DFT results

DFT (PBE) run on orthorhombic ordered Sc2FeIn0.5Al0.5 (Pmmm, No. 47), biaxially strained by +2.4% in the (010) plane, cell otherwise fixed finished: ΔE vs. the undeformed cell = 12.79 meV atom⁻¹, avg. in-plane stress (+ = tension) = 4.542 GPa
DFT (r2SCAN) run on Hf2Ti5IrSi8 (Pm), +3.6% biaxial strain in the (010) plane, other dimensions held finished: near-Fermi-level density of states (DOS, window half-width ≈ 0.4 eV) = 0.485 states/eV per atom, ΔE vs. the undeformed cell = 40.10 meV atom⁻¹, avg. in-plane stress (+ = tension) = 10.82 GPa
DFT (PBEsol) run on In6TeSSe4, sheet (remark: doubtful) finished: ionization potential = 5.64 eV
DFT (PBE) run on monoclinic GeN2OSi (Cc, No. 9) finished: minimum optical phonon frequency ω_min at the Γ point (imaginary modes negative) = 162.8 cm⁻¹, average electronic part of the relative permittivity = 3.707, directionally averaged long-wavelength refractive index = 1.925
MACE-MPA-0 (machine-learned potential) run on rhombohedral LaNd (R-3m, No. 166), under biaxial strain of +0.75% in the (0001) plane finished: average volume per atom = 36.7 Å³/atom
DFT (PBE) run on tetragonal Ca2F6Sr (I4/mmm, No. 139), under biaxial strain of -2% in the (001) plane finished: hole conductivity effective mass (directional harmonic mean) = 2.134 m0, ΔE vs. the undeformed cell = 5.920 meV atom⁻¹, avg. in-plane stress (+ = tension) = -3.263 GPa
DFT (PBE) run on normal spinel Ga2MgO4, under biaxial strain of -1% in the (001) plane finished: effective mass of electrons = 0.27 m0
vdW-DF-cx run on trigonal ordered TiSSe0.5Te0.5 (P3m1, No. 156) (remark: doubtful: it includes the strain energy of another functional's geometry) finished: ΔE_f = -1.26 eV per atom
DFT-LDA run on hexagonal CoNbS4 (P-6m2, No. 187) (remark: doubtful: it includes the strain energy of another functional's geometry) finished: ΔE_f = -0.81 eV per atom
DFT-LDA run on InAlP2 (P-4m2), +1.6% biaxial strain in the (001) plane, other dimensions held (remark: without LO-TO splitting) finished: maximum zone-center phonon frequency (no LO-TO splitting) = 399 cm⁻¹
WC run on monoclinic Mo2NbW (P2/m, No. 10), under biaxial strain of +2% in the (001) plane finished: near-Fermi-level density of states (DOS, window half-width ≈ 0.2 eV) = 0.483 states/eV per atom, ⟨v_F⟩ = 6.949 10⁵ m/s
GFN1-xTB (tight binding) run on Sn3Si2Ge5 (R3m) finished: minimum optical phonon frequency ω_min at the Γ point (imaginary modes negative) = 26.12 cm⁻¹
DFT (r2SCAN) run on Sn9Si3O16 (C222), +3% biaxial strain in the (001) plane finished: maximum first-shell Si–neighbour separation r_max = 1.876 angstrom, strain perpendicular to the (001) plane = -0.950 %
WC run on hcp Co (P63/mmc, No. 194) finished: average volume per atom = 10.4 Å³/atom [lab value: volume 11.07 Å³/atom (diffraction)]
DFT (PBEsol) run on Zn2SSe (R3m) finished: ρ = 4.827 g/cm3, mean nearest-neighbour distance = 2.350 angstrom, lattice constant a = 3.888 angstrom, cell parameter along the c axis = 19.06 angstrom, mean Zn-site bond distance (CN = 4) = 2.383 angstrom
DFT (PBEsol) run on cubic Co3Fe (Pm-3m, No. 221) finished: near-Fermi-level density of states (DOS, window half-width ≈ 0.2 eV) = 1.115 states/eV per atom, ⟨v_F⟩ = 3.159 10⁵ m/s, spin polarisation near the Fermi level = -53.76 %, highest spin moment of any atom = 2.520 Bohr magnetons
MACE-MPA-0 (machine-learned potential) run on Hg3ZnSe2TeS (Pm), +1% biaxial strain in the (001) plane finished: average volume per atom = 29.9 Å³/atom
DFT (PBE) run on cubic FeO (Fm-3m, No. 225), initial space group I4/mmm finished: magnetization M = 2.00 μ_B/atom
HSE06@PBE run on Ga2TeSe (P3m1), +1.6% biaxial strain in the (0001) plane, other dimensions held finished: theoretical minimum direct band gap = 0.686 eV [lab value: GaTe0.5Se0.5 (alloy, monoclinic, C2/m): band gap 1.8 eV (nanostructure, photoluminescence)]
revPBE run on cubic Ba2O6SnTi (Fm-3m, No. 225) finished: ΔE_f = -2.57 eV per atom
DFT (PBE) run on AgGaSeTe (P4/mmm) finished: ρ = 6.880 g/cm3, mean nearest-neighbour distance = 2.850 angstrom, lattice constant a = 4.030 angstrom, cell parameter along the c axis = 5.708 angstrom, mean Ag-site bond distance (CN = 6) = 2.851 angstrom
AM05 run on rutile-type O2Zr, biaxially strained by +2.4% in the (100) plane, cell otherwise fixed finished: theoretical minimum direct band gap = 3.377 eV [lab value: unstrained O2Zr (monoclinic, P21/c): smallest direct gap 5.3 eV (electron energy loss spectroscopy)]
PET-MAD-S 1.6+D3(BJ) (machine-learned potential) run on orthorhombic As2InK2Na (Ibam, No. 72) (remark: without LO-TO splitting) finished: maximum zone-center phonon frequency (no LO-TO splitting) = 220 cm⁻¹
DFT (r2SCAN) run on monoclinic La4O4S3Te (Cm, No. 8) finished: theoretical band-gap energy = 1.04 eV